DFT results

crystal	space group	functional	remark	result	measured
Ge<sub>2</sub>P<sub>2</sub>Se<sub>6</sub>	P2<sub>1</sub>/c	HSE06+D3	-	calculated least direct gap 2.18 eV; calculated band gap with spin-orbit coupling 2.11 eV; density 4.71 g/cm³; energy above competing phases 45 meV/atom	Ge2P2Se6 (amorphous): density = 3.9 g/cm³ (glass)
NaLi3S2	P21/m	HSE06	-	calculated least direct gap 4.68 eV	-
AgMgGaTe<sub>3</sub>	Cm	HSE06	-	calculated least direct gap 1.09 eV; calculated band gap with spin-orbit coupling 0.97 eV	-
Ba<sub>3</sub>MoO<sub>6</sub>	P2<sub>1</sub>/c	HSE06	-	calculated least direct gap 3.65 eV	-
BaHgSe<sub>2</sub>	Pnma	HSE06	-	calculated least direct gap 2.60 eV; calculated band gap with spin-orbit coupling 2.51 eV	BaHgSe2 (Pmc21): band gap = 1.56 eV (optical diffuse reflectance spectroscopy)
Al<sub>2</sub>Se<sub>3</sub> (aluminium selenide)	Imm2	HSE06	-	calculated least direct gap 2.45 eV; calculated band gap with spin-orbit coupling 2.45 eV	Al2Se3 (defect wurtzite, P63mc): band gap = 3.1 eV (300 K)
Ca<sub>2</sub>CdO<sub>3</sub>	P-3m1	HSE06	-	calculated least direct gap 4.27 eV; calculated band gap with spin-orbit coupling 3.97 eV	-
Na<sub>2</sub>Sr<sub>4</sub>(O<sub>2</sub>)<sub>5</sub>	C2/m	HSE06	-	calculated least direct gap 3.41 eV; calculated band gap with spin-orbit coupling 3.30 eV	-
Cu2BeSiTe4	I-4	r2SCAN+rVV10	-	calculated least direct gap 1.14 eV	-
Cu<sub>3</sub>MoAsSe<sub>3</sub>	Pma2	HSE06	-	calculated least direct gap 1.27 eV; calculated band gap with spin-orbit coupling 1.19 eV	-
Cd<sub>2</sub>Zn<sub>2</sub>PS<sub>2</sub>Br	P222<sub>1</sub>	r2SCANh	-	calculated least direct gap 2.21 eV; density 4.58 g/cm³; energy above competing phases 62 meV/atom	-
LiAlGeTe4	I-4	r2SCAN+rVV10	-	calculated least direct gap 1.57 eV	-
TiO(SeO<sub>4</sub>)	P4/n	r2SCAN+U+rVV10	-	calculated least direct gap 3.34 eV	-
cubic trisilicon tetranitride	-	HSE06	-	calculated least direct gap 4.82 eV; density 4.06 g/cm³; energy above competing phases 138 meV/atom	band gap = 4.8 eV (cubic spinel, powder, soft X-ray absorption and emission spectroscopy), density = 4 g/cm³ (γ)
BaTb<sub>2</sub>O<sub>4</sub>	P2<sub>1</sub>/m	HSE06	4f levels left out	calculated least direct gap 4.59 eV	-
AlIrI<sub>2</sub>Br<sub>4</sub>	P-1	HSE06	-	calculated least direct gap 2.75 eV; calculated band gap with spin-orbit coupling 2.60 eV	-